Simulation summary

triclinic V₂MoO₈ (P1) (P1 ordering) was studied in r²SCAN, where its E_f equals -2.33 eV atom⁻¹. rhombohedral WO₃ (R3̄c) (with the lattice vectors of TeO₃) was studied in HSE06, where its computed VBM–CBM gap equals 2.73 eV. In experiments on unstrained WO3 (monoclinic, P21/c), the band gap is 2.8 eV. tetragonal V₄Mo₃Mn (P4/mmm) was studied in GGA-PBEsol, where its D(E) averaged from about 0.2 eV below to about 0.2 eV above EF equals 0.596 states/eV per atom. tetragonal Li₅PSe (P4/mmm) was studied in LDA, where its K0 equals 44 GPa. Within r²SCAN, TiCo6Ge6 (P6/mmm) (-3% uniaxial strain along [11-20], other dimensions held) is found to have a strain-induced change in total energy of 12.67 meV/atom and a uniaxial stress (+ tensile, − compressive) of -10.78 GPa. Within BEEF-vdW, Y2SbO2 (I4/mmm) is found to have a volume per atom of 20.1 Å^3/atom. Within HISS, tetragonal CSe₂ (P4₂/mnm) is found to have a computed VBM–CBM gap of 3.51 eV. tetragonal MoCo₅Si₄ (P4/mmm) was studied in GGA-PBEsol, where its mass per unit volume equals 7.732 g/cm³, its average nearest-neighbour interatomic distance equals 2.378 Å, its length of lattice vector a equals 2.677 Å, its unit-cell edge length c equals 15.07 Å and its average distance from the Co site to its first coordination shell equals 2.478 Å. Within r²SCAN, tetragonal CrCo₂Ge (P4/mmm) ((110) plane strained biaxially by +1.6%, remaining dimensions unchanged) is found to have a D(E) averaged from about 0.2 eV below to about 0.2 eV above EF of 0.459 states/eV per atom, an average Fermi velocity of 2.768 10⁵ m/s, a DOS spin polarization near EF of 63.54 %, a largest local magnetic moment (spin contribution) of 2.350 μ_B, a strain-induced change in total energy of 8.282 meV/atom and a mean biaxial stress (tension positive) of 7.007 GPa. Within GGA-PBEsol, K2Al2Se3S (Pm) (on the lattice of Rb2Al2Se3S) is found to have a median optical transition energy of 6.188 eV. Within r²SCAN, monoclinic Sn₃Zn₃SeTe₅ (P2/m) (with the lattice vectors of Pb₃Zn₃SeTe₅) is found to have a computed VBM–CBM gap of 0.00 eV. tetragonal CuFeBi (P4/nmm) was studied in PBEsol+SOC, where its D(E) averaged from about 0.2 eV below to about 0.2 eV above EF equals 0.454 states/eV per atom, its largest local magnetic moment (spin contribution) equals 2.481 μ_B and its magnitude of the largest atomic orbital magnetic moment equals 0.116 μ_B. CaHfN2 (P4/nmm) was studied in PET-OMat-S (machine-learned potential), where its G_VRH equals 29.89 GPa, its isotropic Young's modulus in the Voigt–Reuss–Hill (VRH) scheme equals 82.56 GPa, its elastic constant C11 equals 133.3 GPa, its elastic constant C12 equals 122.7 GPa, its elastic constant C13 equals 85.67 GPa and its elastic constant C33 equals 185.7 GPa. Within r²SCAN+rVV10, Co3IrNi2 (P2/m) is found to have an E_f of 0.03 eV atom⁻¹. Within rev-vdW-DF2, HfSn4S4Se6 (P3m1) is found to have a median optical transition energy of 3.778 eV and a hole effective mass (harmonic mean over directions) of 0.622 m₀. Within PET-MAD-S 1.6 (machine-learned potential), K3RbZnP2 (R3m) is found to have a K0 of 18 GPa. orthorhombic Y₃In₂N₅ (Immm) was studied in r²SCAN, where its volume per atom equals 13.9 Å^3/atom. tetragonal FePt₂Ni (P4/mmm) (-0.75% (001) biaxial strain) was studied in PBEsol+DMFT, where its highest long-lived on-site d-electron moment in the paramagnetic (PM) phase equals 2.801 μ_B and its largest instantaneous d-electron local moment equals 2.969 μ_B. Within GGA-PBEsol, rhombohedral AuIF₆ (R3̄) is found to have a hole effective mass (harmonic mean over directions) of 0.486 m₀ and a relative total energy (Immm phase taken as zero) of 0.00 meV/atom. Within PET-OMat-S (machine-learned potential), monoclinic Ca₅Cd (C2/m) is found to have a lowest Γ-point phonon frequency excluding acoustic modes (imaginary reported as negative) of 42.03 cm-1. Within vdW-DF-cx, monoclinic Ru₂CuAl₆ (C2/m) is found to have a computed VBM–CBM gap of 0.00 eV. Na2FeC5N6H4O3 (Pnnm) (-2% biaxial strain in the (001) plane) was studied in GGA-PBEsol, where its length of lattice vector a equals 5.908 Å, its b equals 11.92 Å, its unit-cell edge length c equals 15.74 Å, its mass per unit volume equals 1.785 g/cm³, its average nearest-neighbour interatomic distance equals 1.256 Å and its shortest bond length from Na to its first coordination sphere equals 2.452 Å. As measured, Na2FeC5N6H4O3 (Pnnm) has a = 6.141, b = 11.845, c = 15.551 Å (100 K, diffraction, on the paper's own axes). As measured, unstrained Na2FeC5N6H4O3 (Pnnm) has a density of 1.6803 g/cm³ (290 K). Within GGA-PBEsol, tetragonal Sr₄ZnCdSn₄O₂S₁₂ (P4̄) (with the lattice vectors of Sr₄ZnCdGe₄O₂S₁₂) is found to have an electron effective mass of 0.23 m₀. Within r²SCAN, cubic LiZrIrSi (F4̄3m) is found to have a volume per atom of 14.8 Å^3/atom.